Within PBEsol, CsRb2KS2 (P-4m2) is found to have a CBM effective mass of 0.34 m₀.
Within HSE06, rhombohedral YInNa2I6 (R3) (with the lattice vectors of Na2InBiI6) is found to have an average nearest-neighbour interatomic distance of 3.120 angstrom and an Y-site bond length averaged over the 6 nearest neighbours of 3.045 angstrom.
fluorite CdF2 (Fm-3m) was studied in rev-vdW-DF2, where its computed minimum direct energy gap equals 3.405 eV. Measurements on it find a smallest direct gap of 8.7 eV.
rhombohedral AlGaB3N5 (R3m) (external pressure of 5 GPa) was studied in PBEsol (remark: without LO-TO splitting), where its ω_max(Γ) equals 1234 1/cm.
Within r2SCAN, rhombohedral BaB2HfO6 (R-3) (uniaxial [11-20] strain of +2%) is found to have a computed bandgap energy of 5.23 eV.
Within HSE06, cubic HgBaNaSb (F-43m) is found to have a computed bandgap energy of 1.24 eV.
InGa4As4Sb (Imm2) was studied in PET-MAD-S 1.6 (machine-learned potential), where its bulk modulus B_0 equals 58 GPa.
Within SevenNet-0 (machine-learned potential), orthorhombic Rh3Co2Ta3 (Cmmm) is found to have a polycrystalline shear wave velocity of 1.584 km s⁻¹ and a θ_D^el of 218.7 K.
tetragonal Fe2NbZr (P4/mmm) was studied in PET-OMat-S (machine-learned potential), where its lowest optical-branch frequency at the BZ center (negative for an imaginary mode) equals 101.3 1/cm.
rhombohedral Pb4STe3 (R3m) was studied in PET-OMat-S (machine-learned potential) (remark: doubtful: it relaxed to a cell whose proportions differ from the given one's by over 8%), where its enthalpy of formation equals -0.29 eV per atom.
Within r²SCAN+D4, trigonal AlGa5As6 (P3m1) is found to have a V/N of 22.5 Å³/atom.
Within rVV10, alpha-Bi2SeO5 (Aem2) (remark: without LO-TO splitting) is found to have an ω_max(Γ) of 744 1/cm.